Simulation summary

In$_{3}$GaSe$_{4}$ in P3m1, trigonal, biaxial ε$_{∥}$ = +1%, (0001) plane; HSE06@PBE; computed band gap: 0.73 eV
Ga$_{3}$AlN$_{4}$ in Pm, monoclinic, biaxial ε$_{∥}$ = -3%, (001) plane; PBE+D3(BJ); computed band gap: 2.72 eV; vs lab value: Al0.25Ga0.75N (alloy): optical gap = 4.2 eV (film, nanostructure, 10 K, approximate absorption edge, waveguide layer in GaN quantum dot heterostructure, photoluminescence excitation)
Pt$_{3}$Hg in Pm$\bar{3}$m, cubic, biaxial ε$_{∥}$ = +0.8%, (111) plane; r²SCAN; computed band gap: 0.00 eV
ZnSiO$_{3}$ in C2/m, monoclinic; HSEsol; computed band gap: 4.47 eV
ScAlO$_{3}$ perovskite in Pnma, orthorhombic; mBJ; computed band gap: 5.78 eV
SnHg$_{3}$Se$_{3}$Te in Pm, monoclinic; LDA; computed band gap: 0.00 eV
wurtzite ZnO in P63mc, -1.5% biaxial strain in the (0001) plane; GW (G0W0 from PBE); computed band gap: 2.02 eV; vs lab value: unstrained ZnO (P63mc): band gap = 3.44 eV (0 K)
Ga5AlAs6 in Cm, +0.5% biaxial strain in the (001) plane; r²SCAN; computed band gap: 1.00 eV
In$_{3}$GaSe$_{3}$S in P3m1, trigonal, biaxial ε$_{∥}$ = -3%, (0001) plane; HSEsol; computed band gap: 1.72 eV
HfTaC$_{2}$ in P$\bar{4}$m2, tetragonal, biaxial ε$_{∥}$ = +2%, (100) plane; PBE; computed band gap: 0.00 eV
Ga4Se3S in P3m1, -3% biaxial strain in the (0001) plane; rev-vdW-DF2; computed band gap: 1.37 eV
Fe$_{2}$Pt$_{3}$Pd$_{3}$ in Cmmm, orthorhombic, at a pressure of 20 GPa; PW91; computed band gap: 0.00 eV
cubic K2WAgBr6 in Fm-3m, no. 225, at 1 GPa; PBE; computed band gap: 0.00 eV
ZnSiN$_{2}$ in P3m1, trigonal, (0001) in-plane biaxial strain of +2.25%, no out-of-plane cell relaxation; GW (G0W0 from PBE); computed band gap: 1.18 eV
CsAuSe in Cmcm, orthorhombic, ε_[100] = +2.4%, uniaxial; PBE+SOC; computed band gap: 1.66 eV
InAlS$_{3}$ in P6$_{3}$/mmc, hexagonal, ε_[11$\bar{2}$0] = +0.5%, uniaxial; r²SCAN; computed band gap: 1.80 eV
WMoSe$_{4}$ in Cc, monoclinic; GW (G0W0 from PBE); computed band gap: 1.28 eV; vs lab value: Mo0.5W0.5Se2 (monolayer, P63/mmc): optical gap = 1.65 eV (monolayer, 12 K, photoluminescence)
Ti$_{2}$Cr$_{2}$AlN$_{3}$ in P6$_{3}$mc, hexagonal, biaxial ε$_{∥}$ = -4.5%, (0001) plane; optB88-vdW; computed band gap: 0.00 eV
cubic CaHfO$_{3}$, at a pressure of 9 GPa; r²SCAN; computed band gap: 4.37 eV
Ge3Si3N8 in Imm2; PBEsol; computed band gap: 2.09 eV
Mg$_{2}$ZrTiS$_{6}$ in R3, rhombohedral; HSEsol; computed band gap: 1.96 eV
Na$_{2}$SbNbO$_{6}$ in P4/mmm, tetragonal; SCAN; computed band gap: 1.48 eV
PtTe$_{2}$, sheet; HSE06; computed band gap: 1.14 eV
Ba$_{2}$ZrTiO$_{6}$ in Pmm2, orthorhombic; HSE06; computed band gap: 3.83 eV; vs lab value: Ba2ZrTiO6 (alloy, Pm-3m): band gap = 3.3 eV (diffuse reflectance)